Pd₆B [Pmn2₁, #31] by r²SCAN => bulk modulus B0 172 GPa
PtIrRe [Pnma, #62] by r2SCAN+rVV10 => bulk modulus B0 346 GPa
KPdVO4 [C2/m] by r2SCAN+rVV10 => bulk modulus B0 33 GPa
Sn₂GaPt₃Hf₃ [Imm2, #44] by r²SCAN => bulk modulus B0 151 GPa
Sc2Ta3Ge4 [Pnma] by r²SCAN => bulk modulus B0 154 GPa
ZrYAs₂ [R3̄m, #166] by GGA-PBEsol => bulk modulus B0 105 GPa
indium(III) phosphide [P4₂/mnm, #136] by GGA-PBEsol => bulk modulus B0 59 GPa [observed: InP (F-43m): bulk modulus 71 GPa (from measured elastic constants)]
ScNbSi [Pnma] by GGA-PBEsol => bulk modulus B0 126 GPa
Sc₆BaSe₉ [P6̄2m, #189] by r²SCAN => bulk modulus B0 44 GPa
Ta₄H₃ [I4̄3d, #220] by r2SCAN+rVV10 => bulk modulus B0 221 GPa
Pa₃AsN₄ [R3̄m, #166] by r²SCAN => bulk modulus B0 170 GPa
Sn₂Li₂Te₃ [R3̄m, #166] by r²SCAN => bulk modulus B0 37 GPa
Nb₂Ni₅Na₄O₁₂ [P2, #3] by r2SCAN+U => bulk modulus B0 122 GPa
HfPbO₄ [P2/c, #13] by r²SCAN => bulk modulus B0 161 GPa
V₇Mg₃₂CuO₄₀ [P4/m, #83] by r2SCAN+U => bulk modulus B0 170 GPa
TiPt5Si [Cmcm] by r²SCAN => bulk modulus B0 240 GPa